{"formula": "MgTa2Zr", "sg": "P4mm", "xc": "DFT-PBEsol", "remark": "doubtful", "mean Fermi speed [10⁵ m/s]": 2.652, "Drude plasma frequency for light polarized along c [eV]": 2.620}
{"formula": "trigonal ordered Ga0.625Al0.375Sb", "sg": "P3m1", "xc": "PET-OMat-S (machine-learned potential)", "compression modulus [GPa]": 45}
{"formula": "monoclinic Li2AlCoO4", "sg": "P2/m", "xc": "DFT-r2SCAN", "me* [m0]": 1.55}
{"formula": "HfTeF2", "sg": "R3m", "xc": "DFT-PBEsol", "compression modulus [GPa]": 113}
{"formula": "rhombohedral NaPSe2", "sg": "R-3m", "xc": "DFT (LDA)", "formation energy per atom [eV atom⁻¹]": -0.4}
{"formula": "tetragonal NaBGeO4", "sg": "I-4", "xc": "DFT-HSE06", "formation energy per atom [eV atom⁻¹]": -2.1}
{"formula": "CsNa2SbSe4", "sg": "I-42m", "xc": "PET-OMat-S (machine-learned potential)", "atomic volume [A^3/atom]": 35}
{"formula": "LuIr", "sg": "P63/mmc", "case": "-2.4% uniaxial strain along [0001]", "xc": "N12", "remark": "doubtful", "energy difference ΔE with respect to the unstrained lattice [meV/atom]": 3.243}
{"formula": "ZnCN2", "sg": "R-3m", "xc": "M05-2X", "calculated bandgap [eV]": 6.4, "observed": "ZnCN2 (I-42d): band gap 4.32 eV (indirect gap)"}
{"formula": "triclinic ScIn2AuO6", "sg": "P-1", "xc": "r2SCAN+D3(BJ)", "remark": "doubtful: it includes the strain energy of another functional's geometry", "formation energy per atom [eV atom⁻¹]": -1.9}
{"formula": "monoclinic ordered CdS0.75Se0.25", "sg": "Cm", "xc": "DFT (LDA)", "atomic volume [A^3/atom]": 25}
{"formula": "rhombohedral RbB2NbO6", "sg": "R-3", "case": "lattice parameters set to KB2NbO6 values", "xc": "DFT-PBEsol", "static dielectric constant": 11}
{"formula": "trigonal BaMgPd2In2", "sg": "P-3m1", "xc": "PET-OMAD-S (machine-learned potential)", "lowest zone-centre optic mode frequency (negative when imaginary) [cm-1]": 53.57}
{"formula": "monoclinic ordered HgS0.75Te0.25", "sg": "Cm", "xc": "DFT-r2SCAN", "ρ_calc [g/cc]": 7.569, "average nearest-neighbor distance [Å]": 2.578, "unit-cell edge length a [Å]": 15.89, "b [Å]": 4.309, "cell length c [Å]": 7.395, "conventional unit cell angle β [deg]": 117.2}
{"formula": "tetragonal VNb2CN2", "sg": "I4/mmm", "xc": "DFT-r2SCAN", "c-axis resistivity–mean free path product [10⁻¹⁶ Ω m²]": 86.34}
{"formula": "hexagonal Be2Ta", "sg": "P6/mmm", "xc": "PET-MAD-S 1.6 (machine-learned potential)", "atomic volume [A^3/atom]": 11}
{"formula": "tetragonal CrIrAu2", "sg": "P4/mmm", "xc": "MACE-MPA-0 (machine-learned potential)", "atomic volume [A^3/atom]": 16}
{"formula": "orthorhombic ZrSi2C3", "sg": "Pmm2", "xc": "DFT-PBEsol", "atomic volume [A^3/atom]": 12}
{"formula": "monoclinic Au2Al2Se3Te", "sg": "C2", "xc": "DFT-r2SCAN", "me* [m0]": 0.18}
{"formula": "rutile vanadium(IV) oxide", "case": "+0.75% equibiaxial strain in (110)", "xc": "DFT-PBEsol", "lowest zone-centre optic mode frequency (negative when imaginary) [cm-1]": -263.5}
{"formula": "orthorhombic ordered Nb0.5Ta0.5Ru2", "sg": "Amm2", "xc": "SevenNet-l3i5 (machine-learned potential)", "atomic volume [A^3/atom]": 15}
{"formula": "Cs3TaS2Se2", "sg": "Fmm2", "xc": "DFT-PBEsol", "calculated minimum vertical band gap [eV]": 2.507}
{"formula": "Rb2TeBrCl5", "sg": "Cm", "xc": "DFT-r2SCAN", "average electronic part of the relative permittivity": 3.240, "isotropically averaged refractive index n(λ → ∞)": 1.800}
{"formula": "trigonal Mg2Cd2S3Se", "sg": "P3m1", "xc": "PET-OMat-S (machine-learned potential)", "formation energy per atom [eV atom⁻¹]": -1.0}